Crystal, Space group, Case, Method, Remark, Volume [Å³/atom], experiment
ScMg3, Pm-3m, -, DFT (PBE), -, 22.9, -
hexagonal ZnSc2GeO6, P-6m2, -, MACE-MPA-0 (machine-learned potential), -, 11.7, -
orthorhombic Pb3SnTe4, Cmmm, -, DFT (PBE), -, 34.8, -
trigonal ordered Ga0.5Al0.5N, P3m1, -1.2% biaxial strain in the (0001) plane, DFT (PBE), -, 11.0, -
WRuN, P4/nmm, +2.4% uniaxial strain along [100], DFT (r2SCAN), -, 11.6, -
orthorhombic NbW2MoSe8, Pmm2, -1.5% biaxial strain in the (010) plane, r2SCAN+D3(BJ), -, 20.3, -
wurtzite SnC, P63mc, -, SCAN, -, 16.1, -
trigonal S, P3_121, -, PBE+D3, -, 26.8, "S (Fddd): volume 25.76 Å³/atom (298 K, diffraction)"
Cr4MoCAs4, P3m1, -, SCAN, -, 12.8, -
orthorhombic Pb4SSeTe2, Pmm2, -1.6% biaxial strain in the (001) plane, PET-MAD-S 1.6 (machine-learned potential), -, 31.1, -
HfSi2N4, Pm, -, DFT (PBE), -, 12.4, -
monoclinic ordered Sn0.25Si0.75O2, C2/m, Cm order, DFT (PBEsol), -, 8.9, -
rhombohedral ordered AlP0.5As0.5, R3m, -, DFT (PBE), -, 22.2, -
rhombohedral Ni3Ag3Sn2, R3m, -, DFT (LDA), -, 14.8, -
PtS-type PtO, -, -, PET-MAD-S 1.6+D3(BJ) (machine-learned potential), -, 12.6, volume 12.34 Å³/atom (diffraction)
rhombohedral BiSbS3, R3m, +3% uniaxial strain along [1-100], vdW-DF-cx, -, 25.1, -
hexagonal ScMoC2, P6_3/mmc, -, DFT (PBEsol), -, 10.9, -
BaSrTi2O6, Amm2, +1.5% biaxial strain in the (001) plane, rigid-ion Morse (force field), doubtful, 12.6, -
rhombohedral Bi2Te3, R-3m, -1% biaxial strain in the (0001) plane, r2SCAN+rVV10, -, 34.8, unstrained Bi2Te3 (R-3m): volume 33.95 Å³/atom (diffraction)
tetragonal BaHI, P4/nmm, -, DFT (PBE), -, 30.2, volume 28.73 Å³/atom (diffraction)
In3GaSe3S, P3m1, -1% biaxial strain in the (0001) plane, PET-MAD-S 1.6+D3(BJ) (machine-learned potential), -, 27.0, -
WC-type NbN, P-6m2, -, DFT (PBEsol), -, 10.6, volume 10.44 Å³/atom (diffraction)
tetragonal SrSnO3, I4/mcm, -1.5% biaxial strain in the (100) plane, SevenNet-l3i5 (machine-learned potential), -, 13.5, unstrained SrSnO3 (Pnma): volume 13.07 Å³/atom (diffraction)
hexagonal Al2InGaS6, P-6m2, -, DFT (r2SCAN), -, 20.5, -
rhombohedral Sc6InN7, R-3m, -, PET-OMat-S (machine-learned potential), -, 11.7, -
TaSe2, P63/mmc, at 1 GPa, DFT (LDA), -, 20.4, TaSe2 (P63/mmc) at ambient pressure: volume 21.58 Å³/atom (diffraction)
super-tetragonal BiFeO3, -, +1.5% biaxial strain in the (001) plane, rev-vdW-DF2, -, 13.2, unstrained BiFeO3 (R3c): volume 12.48 Å³/atom (diffraction)
trigonal In5AlP2Sb4, P3m1, -, DFT (PBE), -, 31.9, -
cubic Si4Ge3C, P-43m, -1.5% biaxial strain in the (001) plane, r2SCAN+rVV10, -, 17.5, -
trigonal In6PAs3Sb2, P3m1, -, DFT (r2SCAN), -, 24.3, -
ScTiCu2, P4/mmm, -1.2% biaxial strain in the (001) plane, DFT (PBEsol), -, 15.1, -
rhombohedral ordered Sn0.25Si0.25Ge0.5, R3m, +2% biaxial strain in the (10-10) plane, PET-OMAD-S (machine-learned potential), -, 25.3, -